Simulation summary

Crystal & Space group & System & Theory & Remark & Result & experiment \\
\hline
OSSn$_2$ & - & two-dimensional (2D) nanosheet, -1% biaxial strain in its plane & HSE06@PBE & - & calculated energy band gap 2.0 eV & - \\
NdGeSi & Imma & -3% biaxial strain in the (001) plane & GGA-PBE & - & cell length a 4.012 Å; cell length b 4.155 Å; c-axis lattice parameter 15.34 Å; ρ 6.364 g/cm3; nearest-neighbor distance averaged over all atoms 2.662 Å; distance from silicon to the closest atom in its first coordination shell 2.351 Å & - \\
ordered Mg$_{0.5}$Zn$_{0.5}$S$_{0.75}$Se$_{0.25}$ & P3m1 & - & MACE-MPA-0 (machine-learned potential) & - & elastic stiffness coefficient c$_{44}$ 20.51 GPa; ν$_H$ 0.321; polycrystalline longitudinal elastic wave velocity v$_l$ 5.287 km s⁻¹; S-wave velocity of the polycrystalline material 2.717 km s⁻¹; elastic-constant Debye temperature T$_D$ 320.3 K & - \\
GeBi2Sb2Te7 & P3m1 & +0.5% biaxial strain in the (0001) plane & rev-vdW-DF2 & - & strain energy per atom 0.313 meV atom⁻¹; average in-plane stress (tensile positive) 0.328 GPa & - \\
SnGeSe2 & - & sheet, +1% biaxial strain in its plane & GGA-PBEsol & - & nearest-neighbor distance averaged over all atoms 2.597 Å; vertical distance between the top and bottom atoms 2.665 Å; distance from selenium to the closest atom in its first coordination shell 2.516 Å; longest center-to-vertex distance in the Se coordination polyhedron 3.088 Å & - \\
LaMn$_{10}$Sm & Immm & - & GGA-PBE & - & cell length a 5.153 Å; cell length b 7.943 Å; c-axis lattice parameter 9.351 Å & - \\
CdO$_2$Pb & P4mm & - & r2SCAN+rVV10 & - & atomic volume 18 A^3/atom & - \\
ordered Sc$_{0.2}$Ga$_{0.4}$Al$_{0.4}$N & R3m & - & GGA-PBE & - & hole effective mass m$_h$* harmonically averaged over directions 0.704 m_0 & - \\
HfNb$_2$O$_9$Pb$_3$ & Cmmm & -1.2% biaxial strain in the (001) plane & GGA-PBE & - & DOS near E$_F$ (about ±0.4 eV) 0.303 states/eV per atom; average in-plane stress (tensile positive) -4.336 GPa & - \\
PbS$_2$Zn & R$\bar{3}$m & - & PET-MAD-S 1.6 (machine-learned potential) & - & atomic volume 21 A^3/atom & - \\
Be5Hf & P6/mmm & +1.5% shear strain between [1-100] and [0001] & GGA-PBEsol & - & DOS near E$_F$ (about ±0.2 eV) 0.225 states/eV per atom; strain energy per atom 1.132 meV atom⁻¹; shearing stress (τ) 2.494 GPa & - \\
ordered Ga$_{0.5}$Al$_{1.5}$O$_3$ & R3 & -1.5% biaxial strain in the (0001) plane & MACE-MPA-0 (machine-learned potential) & - & strain energy per atom 6.684 meV atom⁻¹; average in-plane stress (tensile positive) -8.065 GPa & - \\
cubic perovskite YAlO3 & Pm-3m & - & LDA & - & bulk modulus 231 GPa & YAlO3 (GdFeO3-type perovskite, Pnma): bulk modulus = 192 GPa (isothermal, from high-pressure compression) \\
ordered In$_{0.5}$Ga$_{0.5}$As & P3m1 & -1% biaxial strain in the (10-10) plane & PET-OMat-S (machine-learned potential) & - & strain energy per atom 1.655 meV atom⁻¹; average in-plane stress (tensile positive) -1.038 GPa & - \\
Co$_7$Mn & Cmm2 & - & PET-OMat-S (machine-learned potential) & - & lowest optical phonon frequency at Γ (imaginary shown as negative) 140.1 cm-1 & - \\
BInP$_6$Sc$_4$ & P3m1 & - & HSE & - & calculated min. direct gap 0.411 eV & - \\
NbTa2ReTe8 & P3m1 & - & optB88-vdW & - & enthalpy of formation -0.2 eV per atom & - \\
AgInSTe & I2$_1$2$_1$2$_1$ & -2.25% uniaxial strain along [010] & GGA-PBEsol & - & strain energy per atom 1.083 meV atom⁻¹; uniaxial tensile stress (negative in compression) -0.527 GPa & - \\
C$_4$HfTa$_2$W & R3m & - & MACE-MPA-0 (machine-learned potential) & - & enthalpy of formation -0.6 eV per atom & - \\
H4MnO2BrCl & Cm & +1.5% uniaxial strain along [010], other dimensions held & GGA-PBE & - & total magnetic moment per atom 0.6 μB per atom & - \\
ε-FeSi & P213 & - & GGA-PBEsol & - & polycrystalline longitudinal elastic wave velocity v$_l$ 8.253 km s⁻¹; S-wave velocity of the polycrystalline material 4.839 km s⁻¹; elastic-constant Debye temperature T$_D$ 725.0 K & Debye temperature = 680 K (B20, from elastic constants) \\
ordered Hg$_{0.5}$Cd$_{0.5}$S$_{0.75}$Se$_{0.25}$ & P3m1 & on the lattice of Hg2Zn2S3Se & r²SCAN & - & nearest-neighbor distance averaged over all atoms 2.466 Å; average distance from the Cd site to its 4 nearest neighbors 2.494 Å & - \\
B20 CoSi & P213 & +3.6% biaxial strain in the (001) plane & GGA-PBE & - & strain energy per atom 30.90 meV atom⁻¹; average in-plane stress (tensile positive) 11.89 GPa & - \\
N$_2$NaTa & R$\bar{3}$m & - & HSE06@PBE & - & calculated min. direct gap 3.167 eV & - \\
Ge$_2$N$_2$O & Cmc2$_1$ & +1.5% biaxial strain in the (001) plane & PBE0 & - & calculated energy band gap 4.5 eV & - \\
ordered Ta$_{0.5}$Nb$_{0.5}$WSi$_4$ & Cmm2 & Cmm2 order with 25% unlike pairs & GGA-PBEsol & - & atomic volume 14 A^3/atom & - \\
CrSb2 & Fdd2 & - & GGA-PBE & - & longest center-to-vertex distance in the Sb coordination polyhedron 2.903 Å & - \\
Al2SbAs & P-4m2 & - & GGA-PBEsol & - & bulk modulus 59 GPa & - \\
NbHfSi$_{2}$O$_{8}$ & P2, #3 & -3.6% uniaxial strain along [100], other dimensions held & PET-OMAD-S (machine-learned potential) & - & strain energy per atom 10.25 meV atom⁻¹; uniaxial tensile stress (negative in compression) -8.660 GPa & - \\
Ir$_2$NbO$_8$Ti & Cmmm & - & PET-OMAD-S (machine-learned potential) & - & atomic volume 11 A^3/atom & - \\
vacancy-ordered double perovskite cesium hexachlorostannate(IV) & - & +2% biaxial strain in the (001) plane & GGA-PBEsol & without LO-TO splitting & top zone-centre optical mode 285 cm-1 & unstrained Cs2SnCl6 (vacancy-ordered double perovskite, Fm-3m): highest zone-centre phonon = 308 cm⁻¹ (powder, Raman spectroscopy) \\
La2FeAlO6 & I4/m & +1.5% biaxial strain in the (110) plane & MACE-MPA-0 (machine-learned potential) & - & atomic volume 12 A^3/atom & - \\